Computed values

[DFT (PBEsol)] W₂CoB₂ in Immm, at 4 GPa: volume = 10 Å³ per atom [measured: W2CoB2 (Immm) at ambient pressure: volume = 10.26 Å³/atom (diffraction)]
[PET-OMAD-S (machine-learned potential)] ZrMo₃C₂N₂ in P3̄m1, +1% biaxial strain in the (11-20) plane: volume = 11 Å³ per atom
[DFT (PBE)] LiPt₆Pd in P4/mmm, -1% uniaxial strain along [001]: volume = 15 Å³ per atom
[PET-OMat-S (machine-learned potential)] ordered InP₀.₂As₀.₈ in Cm, -4.5% biaxial strain in the (001) plane: volume = 28 Å³ per atom
[DFT (PBE)] Cd₂Hg₂S₃Se in P3m1, -1% biaxial strain in the (10-10) plane: volume = 27 Å³ per atom
[DFT (PBEsol)] kesterite Cu₂NiSnSe₄, +1% biaxial strain in the (110) plane: volume = 22 Å³ per atom
[DFT (PBEsol)] TaVMoO₈ in Cm: volume = 13 Å³ per atom
[PET-OMat-S+D3(BJ) (machine-learned potential)] Mg₂SnSiN₄ in Aem2: volume = 12 Å³ per atom